Computed values

compound & space group & system & theory & remark & result & experimental value \\
\hline
Nd2NI3 & C2/m & (20-1) slab & r2SCAN+rVV10 & - & E_surf 0.12 J/m² & - \\
pyrochlore Sc2Si2O7 & Fd-3m & B on Si's site & the study of a defect (r2SCAN, along one configuration coordinate) & - & Huang-Rhys factor of the defect 15.7; room-temperature linewidth of the acceptor emission band 0.728 eV & - \\
CoNiPt2 & P4/mmm & - & r²SCAN & - & rigidity modulus 105 GPa; tensile modulus 272 GPa & - \\
HfTiC2 & R-3m & - & r2SCAN+rVV10 & - & formation enthalpy -1.02 eV/atom & - \\
Ta3Ag2N & P4132 & - & r²SCAN & - & elongation of the equilibrium crystal shape 1; equilibrium morphology flatness 1; ⟨γ⟩_Wulff 2.17 J/m²; formation energy of a 5-nanometer particle -0.031 eV/atom; sphericity of the equilibrium crystal shape 0.98 & - \\
Pm2Ni & C2/m & - & r²SCAN & - & rigidity modulus 20 GPa; tensile modulus 52 GPa & - \\
W3Al4Ge2 & C2 & - & r²SCAN & - & formation enthalpy -0.09 eV/atom & - \\
Ni13Ga9 & C2/m & (20-1) surface, no spin & r²SCAN & - & electron work function 4.15 eV & - \\
C16 CuAl2 & - & - & GGA-PBEsol & - & volume 14.4 Å3/atom & volume 14.96 Å³/atom (diffraction) \\
La2Y2O & P4/mmm & - & r2SCAN+rVV10 & - & relative area of the {001} form in the equilibrium morphology 8.3 % & - \\
BaPb7Zr4Ti4O24 & Fmm2 & (111) slab & r²SCAN & - & E_surf 1.02 J/m² & - \\
Ta4AlC3 MAX phase & - & - & r²SCAN & - & surface energy γ of the lowest-energy face in its most stable termination at the carbon-rich limit 2.17 J/m²; work function Φ for the most stable facet and termination at the C-rich limit 3.79 eV & - \\
InMoO4 & Cmmm & - & r2SCAN+U & - & calculated minimum vertical gap between the valence and conduction bands 1.72 eV & - \\
Nb2W5 & R-3m & - & r²SCAN & - & bulk elastic modulus 274 GPa & - \\
Cs2MgCl4 & I4/mmm & ISPIN = 1 & r²SCAN & - & calculated density 3.25 g/cm3; cohesion energy 3.46 eV/atom & - \\
CoAl2Si2 & C2/m & - & r²SCAN & - & calculated density 4.03 g/cm3; decomposition energy (negative if stable) 75 meV per atom; cohesion energy 4.46 eV/atom; DOS at EF 0.26 per eV per atom & - \\
Nd2ZnPtO6 & P2_1/c & - & HSE & - & formation enthalpy -2.26 eV/atom & - \\
Sm2OSe2 & P2_1/c & - & HSE & 4f levels left out & calculated minimum vertical gap between the valence and conduction bands 2.96 eV; calculated band gap with SOC 2.83 eV & - \\
Ta11WSi24 & C2 & - & r²SCAN & - & magnetization M 0.00 Bohr magnetons per atom & - \\
chalcopyrite-type ZnGeP2 & - & - & evGW0 from r2SCAN & - & minimum direct band gap (evGW0) 2.17 eV & smallest direct gap 2.39 eV (300 K, reflectance spectra) \\
AgMg2GaS4 & I-42m & - & derived from HSE06, and from the study of self-trapping (r2SCAN, with the carrier's self-interaction removed), with any spin-orbit correction & - & calculated conduction band minimum relative to the small hole polaron level, with any spin-orbit correction to Eg 2.75 eV & - \\
YAlTeO6 & P-31c & - & G₀W₀@r2SCAN, before the exciton & - & calculated G₀W₀ quasiparticle gap (excitonic effects neglected) 6.60 eV & - \\
SrSiF6 & R-3m & (11-20) slab & HSE06, as a correction to r2SCAN+rVV10 & - & ionisation energy calculated with HSE06 10.79 eV; HSE06 electron affinity of the most stable surface 0.60 eV & - \\
Ni & Fm-3m & - & r2SCAN+rVV10 & - & maximum magnetic moment on an individual atom 0.81 μB; spontaneous magnetization 0.84 T; abs(P(EF)) 76 %; lowest energy among non-FM spin configurations, referenced to FM 92 meV per magnetic atom & ordered moment 0.62 μB (for Ni, neutron scattering), saturation magnetisation 0.616 T (fcc, 293 K) \\
Gd2Co2Hg & Cmmm & - & r²SCAN & - & maximum magnetic moment on an individual atom 7.26 μB; spontaneous magnetization 1.41 T; abs(P(EF)) 31 %; lowest energy among non-FM spin configurations, referenced to FM -90 meV per magnetic atom & - \\
Nb14S5 & Pnma & (103) slab & r2SCAN+rVV10 & - & E_surf 2.05 J/m² & - \\
CuAlSnSe4 & I-4 & (103) surface & r2SCAN+rVV10 & may be polar & E_surf 0.67 J/m² & - \\
Ru2Ge & Pnma & - & r²SCAN & - & minimum site-exchange energy of two unlike atoms 1.14 eV & - \\
BaMg6Ag4 & P-6m2 & neutral Mg vacancy & r²SCAN & - & vacancy-induced Δμ_tot 0.00 μB & - \\
Y5Ge6 & Cmmm & (010) surface & the study of adsorption in BEEF-vdW (on RPBE's structures) & - & standard deviation of the oxygen adsorption energy over the BEEF-vdW ensemble 0.39 eV & - \\
orthorhombic AgAlO2 & - & - & r²SCAN & - & calculated density 5.44 g/cm3; decomposition energy (negative if stable) 83 meV per atom; cohesion energy 5.13 eV/atom & - \\
CeCo2Si2 & I4/mmm & (103) slab & r²SCAN & - & electron work function 3.80 eV & - \\